Within PBEsol, YCd$_{2}$AsO$_{6}$ (R3, rhombohedral) is found to have a lowest zone-centre optic mode frequency (negative when imaginary) of 79.45 cm-1, a one-third of the trace of the high-frequency dielectric tensor of 4.801 and an isotropically averaged refractive index n(λ → ∞) of 2.191.
LiInS2 (R3m) was studied in PET-OMat-S (machine-learned potential), where its lowest zone-centre optic mode frequency (negative when imaginary) equals 60.95 cm-1, its direction-averaged lattice contribution to the thermal conductivity at 300 K equals 10.34 W m⁻¹ K⁻¹, its κ$_{lat}$ ⊥ c at 300 K equals 13.84 W m⁻¹ K⁻¹, its c-axis lattice thermal conductivity at 300 K equals 3.325 W m⁻¹ K⁻¹ and its average lattice thermal conductivity of the isotopically pure crystal at 300 K equals 10.45 W m⁻¹ K⁻¹. Experimentally, LiInS2 (Pna21) has a thermal conductivity of 0.076 W/(cm K), or 7.6 W/(m K) and a thermal conductivity of 7.6 W/(m K) (along c, 300 K).
intermetallic LaPd$_{4}$Zn (Cmmm, orthorhombic) was studied in r2SCAN, where its lowest zone-centre optic mode frequency (negative when imaginary) equals 55.12 cm-1.
Within PET-OMAD-S (machine-learned potential), Al3N2P (P3m1) is found to have a lowest zone-centre optic mode frequency (negative when imaginary) of 136.8 cm-1.